Calculated properties

At the HSE06 level, LiLuCl4 [I41/a] shows a calculated band gap of 6.22 eV.
At the HSE06 level, CuKO₂ [Cmcm] shows a calculated band gap of 3.00 eV.
According to r2SCAN, Sn₂PdLi₂ [I4₁/amd] has a calculated band gap of 0.00 eV.
According to HSE06, Mg5TaO3N3 [P31m] has a calculated band gap of 3.97 eV.
At the HSE06 level, NaF₃ [R3̄m] shows a calculated band gap of 4.23 eV.
According to DD-r²SCANH with spin-orbit coupling, rhombohedral YOF [R-3m] has a calculated band gap of 8.24 eV. In experiments on YOF (R-3m), the band gap is 7.2 eV (powder).
According to r²SCAN+rVV10, AlRbS₈ [I4̄] has a calculated band gap of 2.22 eV.
According to HSE06, CsHBr2 [R-3m] has a calculated band gap of 5.34 eV.